PBE+D3(BJ) predicts that an atomically thin sheet of H3OF (No. 62) (2L) has a calculated bandgap of 7.01 eV.
PBE+D3(BJ) predicts that an atomically thin sheet of ordered W0.25Mo0.75Se0.5Te1.5 (No. 6) (2L) has a calculated bandgap of 0.00 eV.
PBE gives the (10-10) surface of Tl2As2TiS6 (P-3) (11.4 Å film) a calculated bandgap of 1.02 eV.
r2SCAN+D3(BJ)-ATM gives a (001)-oriented surface of ordered Hf0.5Ti0.5O2 (No. 13) (film 7.6 angstroms in thickness) a calculated bandgap of 2.83 eV. In experiments on Hf0.5Ti0.5O2 (orthorhombic, Pbcn), the optical gap is 3.42 eV (film, as deposited, indirect allowed transition, XPS Hf:Ti 0.48:0.52, optical absorption).
r2SCAN predicts that an atomically thin sheet of PbSi3C3Sn (No. 156) (2L) has a calculated bandgap of 0.00 eV.
rVV10 gives an atomically thin sheet of ordered In0.5Ga0.5Se (No. 6) (1-layer) a calculated bandgap of 1.63 eV.
LDA gives a (010)-oriented surface of InScAl2O6 (No. 14) (film 5.1 angstroms in thickness) a calculated bandgap of 2.08 eV.
LDA (VWN) predicts that a sheet of SnBiSbSe4 (R3m) (2 layers) has a calculated bandgap of 0.30 eV.
r2SCAN predicts that the (11-20) surface of Al2AsSb (R3m) (6.3 Å film) has a calculated bandgap of 0.39 eV.
PBEsol gives the (11-20) surface of WC-type MoN (P-6m2) (12.8 Å film) a calculated bandgap of 0.00 eV. In experiments on bulk MoN (phase not stated), the band gap is 0 eV (a metal, no gap).
PBE+D3(BJ) predicts that a sheet of ZnCl2 (R-3m) (1 layer) has a calculated bandgap of 4.57 eV.
PBE predicts that a (0001)-oriented surface of ilmenite-type zinc metastannate (film 14.3 angstroms in thickness) has a calculated bandgap of 1.67 eV. In experiments on bulk ZnSnO3 (R-3), the optical gap is 3.7 eV (at an unstated temperature, by optical absorption).